Simulation summary

MoCr2InB4 (Pmmm) by PBEsol (remark: without LO-TO splitting) -> highest Γ-point phonon frequency 877 1/cm
Au6Al (R-3), at 10 GPa by PBEsol+SOC -> N(E) within ~0.2 eV of E_F 0.312 states/eV per atom
stannite-type copper cadmium tin selenide by vdW-DF -> cell volume per atom 28 Å3/atom; vs experiment: volume = 24.26 Å³/atom (diffraction)
YSi2 (Fm-3m) by PBEsol -> cell volume per atom 23 Å3/atom; vs experiment: YSi2 (P6/mmm): volume = 17.53 Å³/atom (diffraction)